LiTiReO6 in P312 by DFT-r2SCAN -> E_form -2.27 eV/atom
Mn8Al9Si7 in P4mm by DFT-r2SCAN -> E_form -0.30 eV/atom
RbTiPS5 in C2/m by r²SCAN+rVV10 -> E_form -1.10 eV/atom
MgZn2As2 in P-3m1 by DFT-r2SCAN -> E_form -0.43 eV/atom
Gd3Mg in I4/mmm by DFT-PBE -> E_form 0.00 eV/atom
CsLuF4 in P-3m1 by DFT-HSE06 -> E_form -3.74 eV/atom
alpha-Pb3V2O8 in C2 by DFT-r2SCAN -> E_form -2.08 eV/atom; vs experimental value: Pb3V2O8 (P21/c): formation enthalpy -2374 kJ/mol (298 K)
Ti2CO in Fd-3m by DFT-r2SCAN -> E_form -1.96 eV/atom
Mn5Ni2Zn2Al in C2/m by DFT-r2SCAN -> E_form -0.21 eV/atom
defect chalcopyrite HgGa2Te4 by HSE06+D3 -> E_form -0.36 eV/atom
Rb2TaF6 in I4/mmm by r²SCAN+rVV10 -> E_form -3.24 eV/atom
Tl3FeCl5 in I4/mcm by DFT-PBE -> E_form -0.95 eV/atom
RbBeP in P63/mmc by LAK -> E_form -0.50 eV/atom
AgCl2 in P21/c by r²SCAN+rVV10 -> E_form -0.57 eV/atom
Co5Ga3 in P4/mmm by DFT-r2SCAN -> E_form -0.09 eV/atom
Zr2Mo2I5Cl9 in P1 by r²SCAN+U -> E_form -1.40 eV/atom
La3Ni2Pd2Zn4 in Immm, no spin by DFT-r2SCAN -> E_form -0.51 eV/atom
Cs2BaF4 in I-42d by DFT-HSE06 -> E_form -3.20 eV/atom
KLiHgS2 in I-4m2 by DFT-HSE06 -> E_form -0.95 eV/atom
Ni2OF2 in P-3m1 by r²SCAN+rVV10 -> E_form -1.78 eV/atom
CuFe2O2F4 in P42/mnm by r²SCAN+rVV10 -> E_form -2.02 eV/atom
VMoO3F in Amm2 by r²SCAN+U -> E_form -2.43 eV/atom
C5H7S2Br in P-1 by r²SCAN+D4 -> E_form -0.10 eV/atom
Zr3PdPt2Sn3 in Imm2 by DFT-PBE -> E_form -0.94 eV/atom
CsPO3 in Pnma by DFT-PBE -> E_form -2.25 eV/atom; vs experimental value: CsPO3 (phase not stated): formation enthalpy -296.7 kcal/mol (298 K)
α-quartz GeO2 in P3121 by r²SCAN+U+rVV10 -> E_form -1.84 eV/atom; vs experimental value: formation enthalpy -554.6 kJ/mol (at 298 K, by fluorine reaction calorimetry)
ZnBe3Se4 in I-42m by r²SCANh -> E_form -0.94 eV/atom
LaTe in P63/mmc by DFT-PBE -> E_form -1.57 eV/atom; vs experimental value: LaTe (Fm-3m): formation enthalpy -279.2 kJ/mol (298 K, Knudsen effusion mass spectrometry)
CsCrCl3 in Pbcn by r²SCAN+rVV10 -> E_form -1.88 eV/atom
LiCo3C in Pm-3m by DFT-r2SCAN -> E_form 0.14 eV/atom
NbRuP in Pnma by DFT-r2SCAN -> E_form -0.93 eV/atom
LuF3 in R-3 by r²SCAN+D4 -> E_form -4.19 eV/atom; vs experimental value: LuF3 (Pnma): formation enthalpy -1701 kJ/mol (298 K)